DFT results

Within MACE-MPA-0+D3(BJ) (machine-learned potential), rhombohedral Al4C3 (R-3m) (+1.5% biaxial strain in the (11-20) plane) is found to have a volume per atom of 12 Å³ per atom. In the lab, unstrained Al4C3 (R-3m) shows a volume of 11.42 Å³/atom (diffraction).

Within GGA-PBEsol, tetragonal ScVZn2 (P4/mmm, tetragonal) (spins alternating (110) planes) is found to have an average DOS within approximately ±0.4 eV of the Fermi level of 0.788 states/eV per atom, a largest on-site spin moment of 1.449 Bohr magnetons and a total energy referenced to the ferromagnetically initialised calculation of -40.37 meV per V atom.

Within SCAN, half-Heusler LuAuSn is found to have a heat of formation of -1.1 eV/atom.

Within PBEsol+D3(BJ), Cs3ClBr2 (P-6m2) is found to have a heat of formation of -2.0 eV/atom.

rock-salt lead monosulfide was studied in GGA-PBE, where its incompressibility equals 53 GPa. As measured, it has a bulk modulus of 52 GPa.

CdGeAs2 (Aem2) was studied in SevenNet-l3i5 (machine-learned potential), where its G_VRH equals 15.66 GPa, its Young's modulus E in the Hill approximation equals 42.40 GPa, its ω_max(Γ) of the simulation cell equals 244.9 1/cm and its energy relative to the ordered I-42d structure equals 23.67 meV per atom. As measured, CdGeAs2 (I-42d) has a shear modulus of 29.5 GPa and a Young's modulus of 76.2 GPa.

Within GGA-PBE, tetragonal Pb2FeNbO6 (P4/mmm, tetragonal) is found to have a total magnetic moment per atom of 0.4 μB/atom.

tetragonal ordered Hf0.75Zr0.25O2 (P-42m, tetragonal) (+1% biaxial strain in the (001) plane) was studied in GGA-PBE, where its calculated E_g (direct) equals 4.388 eV.

Within LDA, cubic Ba4HfZr3O12 (Im-3m, cubic) (remark: doubtful) is found to have a hole eff. mass (directional harmonic avg.) of 1.146 mₑ.

Sb4TeSe (P-3m1) was studied in GGA-PBEsol (remark: doubtful), where its average DOS within approximately ±0.4 eV of the Fermi level equals 0.441 states/eV per atom.

Within GGA-PBE, cubic Eu3GaO (Pm-3m, cubic) is found to have an a of 4.951 angstrom, a mass density of 7.409 g cm⁻³ and an average nearest-neighbor distance of 2.681 angstrom.

rhombohedral CdSnTe3 (R3m, rhombohedral) (+1.5% uniaxial strain along [1-100]) was studied in GGA-PBE, where its volume per atom equals 31 Å³ per atom.

Within GGA-PBEsol, LiNbO3-type zinc tin trioxide is found to have a mass density of 6.811 g cm⁻³, an average nearest-neighbor distance of 2.009 angstrom, an a of 5.287 angstrom, a lattice parameter c of 14.03 angstrom and a shortest Sn–X distance (X any atom) of 2.052 angstrom. In experiments on ZnSnO3 (R3c), a = 5.262, c = 14.003 Å (powder).

orthorhombic MgAs2O6 (Cmmm, orthorhombic) was studied in GGA-PBEsol, where its heat of formation equals -1.6 eV/atom.

Within GGA-PBEsol, tetragonal RbN2 (I4/mmm, tetragonal) (-1.5% biaxial strain in the (100) plane) (remark: without LO-TO splitting) is found to have a maximum zone-center phonon frequency (no LO-TO splitting) of 1975 1/cm.

orthorhombic titanium(IV) oxide (Pnma, orthorhombic) was studied in GFN1-xTB (tight binding) (remark: doubtful: it relaxed to a cell whose proportions differ from the given one's by over 8%), where its volume per atom equals 15 Å³ per atom. When TiO2 (P42/mnm) is measured, the volume is 10.39 Å³/atom (diffraction).

rhombohedral GaGeInO4 (R3m, rhombohedral) was studied in LDA, where its effective mass of electrons equals 0.26 mₑ.

B1 magnesium monoxide was studied in GGA-PBEsol, where its volume per atom equals 9 Å³ per atom. When it is measured, the volume is 9.34 Å³/atom (diffraction).

monoclinic Ag5Ti2F13 (C2/m, monoclinic) (+0.5% biaxial strain in the (001) plane) was studied in GGA-PBE, where its volume per atom equals 15 Å³ per atom.

rock-salt HfN (Fm-3m) was studied in AM05, where its average DOS within approximately ±0.2 eV of the Fermi level equals 0.297 states/eV per atom.

Within GGA-PBEsol, wurtzite gallium mononitride (P63mc, hexagonal) (-2% uniaxial strain along [0001]) is found to have a mean transverse strain ε_trans of 0.413 %.

rhombohedral ordered NiGe0.25Si0.75 (R3, rhombohedral) was studied in GGA-PBE, where its average DOS within approximately ±0.2 eV of the Fermi level equals 0.360 states/eV per atom.

orthorhombic Hf2NbSe6 (Immm, orthorhombic) was studied in GGA-PBE, where its average DOS within approximately ±0.2 eV of the Fermi level equals 0.796 states/eV per atom.

trigonal zirconium disulphide (P-3m1, trigonal) was studied in GW (G0W0@PBE), where its calculated E_g (direct) equals 2.438 eV.

Within rSCAN, PbSiCSn (P3m1) (remark: doubtful: it includes the strain energy of another functional's geometry) is found to have a heat of formation of 0.7 eV/atom.

hexagonal molybdenum dinitride (P63/mmc, hexagonal) was studied in PET-OMat-S (machine-learned potential) (remark: without LO-TO splitting), where its maximum zone-center phonon frequency (no LO-TO splitting) equals 1063 1/cm.

trigonal Pb2SnTi3O9 (P-3m1, trigonal) was studied in GGA-PBEsol, where its C13 equals 125.4 GPa, its C33 equals 320.4 GPa, its C44 equals 94.68 GPa, its Poisson's ratio (Hill) equals 0.284, its v_L (polycrystal) equals 6.484 km s⁻¹ and its polycrystalline shear wave velocity equals 3.562 km s⁻¹.

orthorhombic VNb2TaO8 (Cmm2, orthorhombic) was studied in PET-OMat-S (machine-learned potential), where its wavenumber of the lowest-lying optical phonon at the Brillouin zone centre (negative if imaginary) equals 88.03 1/cm.

cubic BaRh2 (Fd-3m, cubic) was studied in r²SCAN, where its Poisson's ratio (Hill) equals 0.362, its v_L (polycrystal) equals 3.981 km s⁻¹, its polycrystalline shear wave velocity equals 1.850 km s⁻¹ and its Debye temperature from elastic wave velocities equals 225.9 K. In experiments on it, the Debye temperature is 178 K (calorimetric, T³ term of the low-temperature heat capacity).

A two-dimensional crystal of cadmium difluoride was studied in LDA, where its effective mass of electrons equals 0.54 mₑ.

Within optB88-vdW, trigonal ZrReS3Te (P3m1, trigonal) (+1.2% biaxial strain in the (0001) plane) is found to have an average DOS within approximately ±0.2 eV of the Fermi level of 0.810 states/eV per atom.

trigonal Fe3Co4Ni2Ga3 (P-3m1, trigonal) was studied in GGA-PBE, where its volume per atom equals 12 Å³ per atom.